{"compound": "Cu2Ni5Ta", "space_group": "I4/mmm, tetragonal", "system": "(1 1 2) facet, no spin", "method": "r2SCAN", "vacuum work function [eV]": 4.65}
{"compound": "Ru3Mo", "space_group": "P6_3/mmc, hexagonal", "system": "(10-10) facet", "method": "r2SCAN", "vacuum work function [eV]": 4.73}
{"compound": "B2 AlNi", "system": "(2 2 1) facet, no spin", "observed": "AlNi (Pm-3m): work function 4.8 eV (single crystal, (110) face)", "method": "r2SCAN", "vacuum work function [eV]": 4.61}
{"compound": "TaRu2", "space_group": "Pnma", "system": "(103) surface", "method": "r2SCAN+rVV10", "vacuum work function [eV]": 4.36}
{"compound": "Ti2NaO4", "space_group": "Pnma, orthorhombic", "system": "(1 0 0) facet", "method": "r2SCAN", "vacuum work function [eV]": 2.07}
{"compound": "Al2CoHf", "space_group": "Cmcm, orthorhombic", "system": "(1 3 0) facet, no spin", "method": "r2SCAN", "vacuum work function [eV]": 4.19}
{"compound": "In2La4O", "space_group": "I4/mmm, tetragonal", "system": "(1 1 2) facet", "method": "PBEsol", "vacuum work function [eV]": 3.30}
{"compound": "CoPtSn4", "space_group": "P4/mmm", "system": "(112) surface, no spin", "method": "r2SCAN", "vacuum work function [eV]": 4.57}
{"compound": "CuYSb2", "space_group": "P4/nmm, tetragonal", "system": "(1 0 1) facet", "method": "r2SCAN", "vacuum work function [eV]": 4.54}
{"compound": "AlY2Ge2Si", "space_group": "Pnma, orthorhombic", "system": "(1 0 1) facet", "method": "r2SCAN", "vacuum work function [eV]": 3.14}
{"compound": "Sc3Mg2Pd3", "space_group": "P63/mcm", "system": "(11-22) surface", "method": "r2SCAN", "vacuum work function [eV]": 3.62}
{"compound": "NiPr2", "space_group": "C2/m, monoclinic", "system": "(2 0 1) facet, no spin", "method": "r2SCAN", "vacuum work function [eV]": 2.51}